Compound, Space group, Case, observed, Theory, Remark, Calculated band gap [eV]
Mo3 N4 W1, P-6m2, "+1.6% strain along [11-20], no Poisson relaxation", -, HSE06, -, 0.0
Au2 La1 Zn2, I4/mmm, -, -, HISS+SOC, -, 0.0
F4 O2 Os1 Rb2, C2/m, [010]–[100] shear strain: +0.75%, -, HSE06, -, 3.2
Bi2 Sc1 Ti2 Zr1, I4mm, -, -, HSE06, -, 0.0
B20 ruthenium monosilicide, -, under biaxial strain of +0.75% in the (001) plane, unstrained RuSi (P213): band gap 0.31 eV (activated resistivity), mTASK, -, 0.3
Ag5 Br1 I4, I4/mmm, under biaxial strain of -2% in the (110) plane, -, HSE06, -, 1.7
Pb5 Pt6 Sn1, R32, "biaxially strained by -2.25% in the (0001) plane, cell otherwise fixed", -, r²SCAN+SOC, -, 0.0
Ga2 O3 Sc1 Zr6, C2/m, -, -, HISS, -, 0.0
Ca1 Ga1 La2, P4mm, -, -, HSE06, -, 0.0
Ge1 Si3, C2/m, -, -, HSE06, -, 1.1
C1 Ga1 N1 Si1, P3m1, -, -, sX-LDA, -, 3.7
C1 Mo2 N3 Nb2, Pmm2, lattice parameters set to Ta2Nb2CN3 values, -, HSE06, -, 0.0
C2 Ge1 Si1, R3m, P = 15 GPa, -, r²SCAN50, -, 3.3
Mo1 Rh1, Cmmm, -, "Mo1 Rh1 (phase not stated): band gap 0 eV (a metal, no gap)", PBEsol, doubtful: it relaxed to a cell whose proportions differ from the given one's by over 8%, 0.0
Hf1 Mo3 Nb2, P4/mmm, -, -, HSE06, -, 0.0
Au1 Cu2 Pd1, R3m, -, -, HSE06, -, 0.0
Zn4STe3, I-42m, -, -, HSE06, -, 2.2
Sr2AuZn, R3m, -, -, OFR2, -, 0.0
cubic barium stannate, -, -, band gap 3.1 eV (perovskite), HSE06, -, 2.6
Ge1 La1 Zn1, P4/nmm, -, -, optB88-vdW, -, 0.0
Mg1 Zn4, I4/m, lattice parameters set to MgAl4 values, -, HSE06, -, 0.0
Bi1 Cu1 Pb1, F-43m, P = 3 GPa, -, HSE06, -, 0.0
Al2 Sr1 Te4, I422, -, -, evGW0@r²SCAN, -, 2.7
Cl2 Se1 Te1 Zr1, Cm, -, -, vdW-DF3-opt1, -, 0.0
Cl3 In1 Li2, Immm, -, -, BEEF-vdW, -, 3.2
Au3 Se4 V1, P-43m, "biaxially strained by +1.5% in the (110) plane, cell otherwise fixed", -, LDA, doubtful: the gap is so narrow that the bands may be crossed or inverted, 0.0
As1 Rh1 Te1, P2_13, -, -, LDA, -, 0.5
NaLi2YP2, P-3m1, -, -, r²SCAN0, -, 1.9
cubic SrTiO3, Pm-3m, +3.38% shear strain between [110] and [001], "unstrained SrTiO3 (perovskite, Pm-3m): band gap 3.3 eV", RS-DDH, -, 3.4
Al3 In1 P1 Sb3, Pmm2, -, -, r²SCANh, -, 1.3
SbF3 (antimony trifluoride), Ama2, P = 1 GPa, SbF3 (Ama2) at ambient pressure: optical gap 4.3 eV (UV-vis-NIR absorption edge), evGW0@r²SCAN, "doubtful: the step to a band edge, which was taken from another method's bands, may not hold here", 7.3
Ag2 As4 Ba3 Cd2, P-3m1, lattice parameters set to Ba3Au2Cd2As4 values, -, HSE06, -, 0.4